1. ordered CdS₀.₅Se₀.₅ (No. 24), I-on-S substitution (I_{S}) (site 1 of 2), 1-in-8 replacement: DFT-HSE06 computed widest band gap in the vicinity of the Fermi level 1.619 eV, computed ε(lowest unoccupied) − ε(highest occupied) 0.000 eV
2. Ta2WMo2S10, sheet: DFT-HSE06 computed widest band gap in the vicinity of the Fermi level 1.248 eV, computed ε(lowest unoccupied) − ε(highest occupied) 0.000 eV
3. potassium ferrite (No. 122), Ag-on-K substitution (Ag_{K}), 1-in-8 replacement: HISS computed widest band gap in the vicinity of the Fermi level 4.610 eV, computed ε(lowest unoccupied) − ε(highest occupied) 4.610 eV, M_tot per cell 0.000 μ_B, largest single-site spin moment (m_max) 3.957 μ_B
4. TlBr₂I (No. 194), Cl-on-I substitution (Cl_{I}), 1-in-8 replacement: HSE12s computed widest band gap in the vicinity of the Fermi level 2.438 eV, computed ε(lowest unoccupied) − ε(highest occupied) 2.438 eV
5. LaY₂Lu₃O₉ (No. 8), neutral Lu-on-Y antisite (Lu_{Y}) (site 1 of 2), 30-atom simulation cell: r2SCAN+D3(BJ)-ATM+SOC computed widest band gap in the vicinity of the Fermi level 4.069 eV, computed ε(lowest unoccupied) − ε(highest occupied) 4.069 eV
6. lanthanum lutetium oxide (No. 194): DSH computed widest band gap in the vicinity of the Fermi level 5.862 eV, computed ε(lowest unoccupied) − ε(highest occupied) 5.862 eV; vs experiment: LaLuO3 (Pnma): optical gap 5.6 eV (at an unstated temperature, on a single crystal)
7. WMoS₂Se₂ (No. 187): GFN1-xTB (tight binding) (remark: doubtful: it relaxed to a cell whose proportions differ from the given one's by over 8%) computed widest band gap in the vicinity of the Fermi level 0.520 eV, computed ε(lowest unoccupied) − ε(highest occupied) 0.520 eV; vs experiment: WMoS2Se2 (alloy, P63/mmc): optical gap 1.74 eV (nanostructure, UV-Vis absorbance)
8. VInF3 (Pm-3m), Mo substituting for V, 1 in 6: r2SCAN0 (remark: doubtful) computed widest band gap in the vicinity of the Fermi level 2.821 eV, M_tot per cell 0.250 μ_B, largest single-site spin moment (m_max) 2.474 μ_B
9. ScGa₂AlN₄ (No. 38): DFT-HSE06 computed widest band gap in the vicinity of the Fermi level 3.666 eV, computed ε(lowest unoccupied) − ε(highest occupied) 3.666 eV
10. Cs₂BaCd₂Se₄ (No. 12): AM05 computed widest band gap in the vicinity of the Fermi level 1.497 eV, computed ε(lowest unoccupied) − ε(highest occupied) 1.497 eV
11. KCuH₂ (No. 12), neutral missing H atom (v_{H}) (site 1 of 2), 32-atom simulation cell: DD-r2SCANH computed widest band gap in the vicinity of the Fermi level 1.726 eV, computed ε(lowest unoccupied) − ε(highest occupied) 1.726 eV, M_tot per cell 1 μ_B, largest single-site spin moment (m_max) 0.023 μ_B
12. ScBiS₃ (No. 11): DD-r2SCANH computed widest band gap in the vicinity of the Fermi level 2.238 eV, computed ε(lowest unoccupied) − ε(highest occupied) 2.238 eV
13. Cd6S5Se (Cm): HSE06@PBE computed widest band gap in the vicinity of the Fermi level 1.928 eV, computed ε(lowest unoccupied) − ε(highest occupied) 1.928 eV
14. orthorhombic Cu₃AsS₄, Ga-on-Cu substitution (Ga_{Cu}) (site 1 of 2), 1-in-12 replacement: r2SCAN+rVV10 computed widest band gap in the vicinity of the Fermi level 0.887 eV, computed ε(lowest unoccupied) − ε(highest occupied) 0.000 eV; vs experiment: undoped Cu3AsS4 (enargite, Pmn21): band gap 1.3 eV
15. Pb₇Se₆Te (No. 166): vdW-DF3-opt1 computed widest band gap in the vicinity of the Fermi level 0.400 eV, computed ε(lowest unoccupied) − ε(highest occupied) 0.400 eV
16. MgZn₅S₄Se₂ (No. 8): DFT-HSE06 computed widest band gap in the vicinity of the Fermi level 3.074 eV, computed ε(lowest unoccupied) − ε(highest occupied) 3.074 eV
17. AgAsO₃ (No. 148), neutral Ag-on-As antisite (Ag_{As}), 30-atom simulation cell: DFT-PBEsol computed widest band gap in the vicinity of the Fermi level 0.476 eV, computed ε(lowest unoccupied) − ε(highest occupied) 0.476 eV
18. hexagonal YGaO₃ (No. 185), Hf-on-Y substitution (Hf_{Y}) (site 1 of 2), 1-in-6 replacement: DFT-HSE06 computed widest band gap in the vicinity of the Fermi level 4.167 eV, computed ε(lowest unoccupied) − ε(highest occupied) 0.000 eV
19. stannite Cu2ZnGeS4 (I-42m), Si substituting for Zn, 1 in 4: DFT-HSE06 computed widest band gap in the vicinity of the Fermi level 0.329 eV, computed ε(lowest unoccupied) − ε(highest occupied) 0.000 eV, largest single-site spin moment (m_max) 0.000 μ_B; vs experiment: undoped Cu2ZnGeS4 (stannite, I-42m): band gap 2.25 eV (300 K, direct)
20. PbCd₃Se₃Te (No. 25), neutral missing Cd atom (v_{Cd}) (next to 2 Se and 2 Te), 32-atom simulation cell: DFT-r2SCAN computed widest band gap in the vicinity of the Fermi level 0.866 eV, computed ε(lowest unoccupied) − ε(highest occupied) 0.866 eV
21. ordered ZnS₀.₅Te₀.₅ (No. 160): DD-r2SCANH computed widest band gap in the vicinity of the Fermi level 1.609 eV, computed ε(lowest unoccupied) − ε(highest occupied) 1.609 eV; vs experiment: ZnS0.5Te0.5 (alloy): band gap 2.36 eV
22. NiBi₂F₈, 2D sheet: DFT-r2SCAN computed widest band gap in the vicinity of the Fermi level 2.745 eV, computed ε(lowest unoccupied) − ε(highest occupied) 2.745 eV
23. SnSb₂Te₄ (No. 166), Ag-on-Sb substitution (Ag_{Sb}), 1-in-8 replacement: DFT-HSE06 computed widest band gap in the vicinity of the Fermi level 0.565 eV, computed ε(lowest unoccupied) − ε(highest occupied) 0.000 eV
24. SrRu₂O₆ (No. 162): DFT-HSE06 computed widest band gap in the vicinity of the Fermi level 0.269 eV, computed ε(lowest unoccupied) − ε(highest occupied) 0.269 eV; vs experiment: band gap 0.4 eV (single crystal, 10 K, Ru L3 RIXS)
25. CdAt₂, neutral At-on-Cd antisite (At_{Cd}) in a sheet, 36-atom simulation cell: HSE12 (remark: doubtful) computed widest band gap in the vicinity of the Fermi level 1.348 eV
26. Mg₂CdZn₂Te₅ (No. 119), Ag-on-Mg substitution (Ag_{Mg}), 1-in-10 replacement: r2SCAN+rVV10 computed widest band gap in the vicinity of the Fermi level 1.791 eV, computed ε(lowest unoccupied) − ε(highest occupied) 0.000 eV
27. Ga7AlSe8 (P3m1), neutral Ga vacancy (site 7 of 7), 48-atom cell: r2SCAN+D3(BJ) computed widest band gap in the vicinity of the Fermi level 0.533 eV, computed ε(lowest unoccupied) − ε(highest occupied) 0.000 eV
28. chalcopyrite copper gallium telluride: DFT-HSE06 computed widest band gap in the vicinity of the Fermi level 1.308 eV, computed ε(lowest unoccupied) − ε(highest occupied) 1.308 eV; vs experiment: band gap 1.23 eV (chalcopyrite)
29. Sn₃Se₃S, 2D sheet: DFT-PBEsol computed widest band gap in the vicinity of the Fermi level 0.281 eV, computed ε(lowest unoccupied) − ε(highest occupied) 0.281 eV
30. monoclinic AlNbO4 (C2/m), Ni substituting for Al, 1 in 6: DFT-HSE06 (remark: doubtful) computed widest band gap in the vicinity of the Fermi level 2.799 eV
31. In6GaAlN8 (Cm), neutral In vacancy (site 2 of 6), 32-atom cell: DFT-HSE06 computed widest band gap in the vicinity of the Fermi level 0.861 eV, computed ε(lowest unoccupied) − ε(highest occupied) 0.861 eV, M_tot per cell 3 μ_B, largest single-site spin moment (m_max) 0.723 μ_B
32. O1-nickel dioxide (No. 164): DD-r2SCANH computed widest band gap in the vicinity of the Fermi level 1.972 eV, computed ε(lowest unoccupied) − ε(highest occupied) 1.972 eV